Calculations on Sn4SeTe3 (No. 47) with PBEsol yield a volume of 29.8 Å³/atom.
With r2SCAN, we obtain for InGa2N2As (No. 44) an E_form of -0.18 eV atom⁻¹.
With AM05, we obtain for TlNbO4 (P2/c) (remark: doubtful) a mh* (harmonic average over directions) of 1.224 m_e.
With HSE06, we obtain for SrGaAlS4 (No. 125) (remark: without LO-TO splitting) a highest-frequency Γ mode without LO–TO splitting of 493 cm⁻¹.
Calculations on In2PbBr2I2 (C2/m) with SevenNet-l3i5 (machine-learned potential) yield a min. optical phonon freq. at Γ (imag. as negative) of 22.67 cm⁻¹.
With GW (G0W0@r2SCAN), we obtain for Ag2CdGeTe2Se2 (No. 5) ((100) biaxial strain, ε = -1.5%) a calculated Eg of 0.64 eV.
Calculations on Ga5PAsSb3 (R3m) (+1% uniaxial strain along [11-20]) with PBE0 yield a volume of 26.0 Å³/atom.
With r2SCAN+D3(BJ), we obtain for Sb2O3 (P21/c) (-1.2% biaxial strain in the (010) plane) (remark: doubtful: it relaxed to a cell whose proportions differ from the given one's by over 8%) a mean in-plane stress σ∥ (positive = tensile) of -1.040 GPa.
Calculations on Ag3SO4F (No. 215) (at a pressure of 4 GPa) with HISS yield a calculated Eg of 3.53 eV.
In the lab, Sc2Se3 (Fddd) shows a density of 4.55 g/cm³ (Sc2S3 type, orthorhombic, 298 K) and a = 7.668, b = 10.846 Å (diffraction cell quoted from ICSD 651804, on the paper's own axes). With PBEsol, we obtain for Sc2Se3 (scandium sesquiselenide) (No. 70) a D_calc of 4.678 g cm⁻³, an average nearest-neighbour interatomic distance of 2.672 Å, an a-axis lattice constant of 7.609 Å, a lattice parameter b of 10.72 Å, a unit-cell edge length c of 22.75 Å and a mean interatomic distance between selenium and its 4 nearest neighbouring atoms of 2.678 Å.
With PET-MAD-S 1.6 (machine-learned potential), we obtain for MoRh (P-6m2) (remark: without LO-TO splitting) a highest-frequency Γ mode without LO–TO splitting of 219 cm⁻¹.
With Stillinger-Weber (force field), we obtain for Cd2HgSe3 (No. 9) ((001) biaxial strain, ε = +0.75%) (remark: without LO-TO splitting) a highest-frequency Γ mode without LO–TO splitting of 248 cm⁻¹.
With LDA, we obtain for NbNi2Al3 (No. 123) a DOS near EF (about ±0.4 eV) of 0.412 states/eV per atom.
Calculations on Al2SiS (No. 122) with WC yield a mh* (harmonic average over directions) of 0.585 m_e.
With r2SCAN, we obtain for Hf3NbCN3 (P4/mmm) an electron-phonon resistivity at 300 K of 25.3 μΩ-cm.
With PET-OMat-S (machine-learned potential), we obtain for La2ScIn3Te6 (Cm) a bulk elastic modulus of 26 GPa.
Calculations on ScGaCO (No. 166) with PBEsol yield a static dielectric constant of 23.9.
Calculations on AgInZrTe3 (No. 11) with PET-MAD-S 1.6 (machine-learned potential) yield a volume of 29.9 Å³/atom.
Calculations on BSi2As (No. 122) (+1.5% (001) biaxial strain, out-of-plane dimension fixed) with HLE17 yield a calculated Eg of 0.89 eV.
Calculations on ScSnSbTe4 (R3m) (+2% uniaxial strain along [0001]) with r2SCAN+rVV10 yield an E(ε) − E(0) of 1.590 meV/atom and a uniaxial stress (tension positive) of 0.784 GPa.
With PBEsol+SOC, we obtain for VRuO4 (No. 65) (in the unit cell of TaRuO4) a total magnetic moment per atom of 0.19 Bohr magnetons per atom.
When KNbS2 (P63/mmc) is measured, the volume is 19.65 Å³/atom (diffraction). With PET-MAD-S 1.6 (machine-learned potential), we obtain for KNbS2 (No. 187) a volume of 20.1 Å³/atom.
Calculations on Ti6HfNb2In3 (No. 65) ((001) biaxial strain, ε = -2.4%) with r2SCAN+rVV10+SOC yield a volume of 18.1 Å³/atom.
Calculations on Co2GaGe (No. 225) ((001) biaxial strain, ε = +4.5%) with MACE-MPA-0 (machine-learned potential) (remark: without LO-TO splitting) yield a highest-frequency Γ mode without LO–TO splitting of 209 cm⁻¹.